DFT results

We ran DFT-HSE06 on Ba2SnPb3O6 (P1) and found that its calculated bandgap energy is 2.34 eV. We ran DFT-HSE06 on Ag2AlGaSSe3 (P1) and found that its calculated bandgap energy is 2.04 eV. We ran DFT-PBEsol on ilmenite-type LiNbO3 (R-3) (remark: without LO-TO splitting) and found that its ω_max(Γ) is 774 1/cm. In experiments on LiNbO3 (R-3), the highest zone-centre phonon is 738 cm⁻¹ (powder, Raman scattering). When ordered Cd0.6Zn0.4Te (R3m) is calculated with DFT-r2SCAN, the cell volume per atom is 32.5 Å³/atom. We ran DFT (LDA) on Sr2LaRuO6 (P-1) (remark: not the ground state) and found that its calculated bandgap energy is 0.00 eV. We ran SevenNet-0 (machine-learned potential) on Zn4CdS3Se2 (I4mm) and found that its frequency of the lowest Γ-point optical mode (negative values denote imaginary frequencies) is 27.61 1/cm. When Cd3BAsO3 (P6_3/mmc) (fixed Ca3BAsO3 cell) is calculated with r2SCAN50, the calculated direct gap E_g,dir is 1.672 eV. We ran vdW-DF on Sc2TeS (R3m) (-2% biaxial strain in the (11-20) plane) and found that its cell volume per atom is 21.8 Å³/atom. We ran DFT-HSE06 on AlSnTe3 (P-31m) and found that its calculated direct gap E_g,dir is 1.331 eV. When NaTaOCl4 (C2) is calculated with r2SCAN+D3(BJ), the conduction-band effective mass is 1.23 m0. We ran r2SCAN+rVV10 on V2Co3 (I4/mmm) and found that its net spin moment is 0.43 Bohr magnetons per atom. We ran r2SCAN+D3(BJ) on HfSn2Se6 (R-3) (at 2 GPa) (remark: without LO-TO splitting) and found that its ω_max(Γ) is 244 1/cm. We ran DFT-PBEsol on V4N (Cmmm) (remark: doubtful: it relaxed to a cell whose proportions differ from the given one's by over 8%) and found that its average DOS within approximately ±0.2 eV of the Fermi level is 0.508 states/eV per atom, its G_VRH is 112.1 GPa, its Young's modulus E in the Hill approximation is 290.8 GPa, its unscreened plasma energy averaged over polarisation directions is 4.121 eV, its ρ_0λ averaged over transport directions is 12.08 10⁻¹⁶ Ω m² and its polycrystalline Poisson's ratio ν (Hill average) is 0.297. When germanium(IV) sulfide (I-42d) (P = 2 GPa) is calculated with GW (G0W0@PBE), the calculated direct gap E_g,dir is 3.780 eV. When MgZrPtAg (F-43m) is calculated with EAM (force field), the cell volume per atom is 18.6 Å³/atom. When tin(IV) selenide (I-42d) is calculated with DFT-PBEsol (remark: doubtful: it relaxed to a cell whose proportions differ from the given one's by over 8%), the heat of formation is -0.27 eV per atom. In the lab, SnSe2 (P-3m1) shows a formation enthalpy of -124.7 kJ/mol (298 K).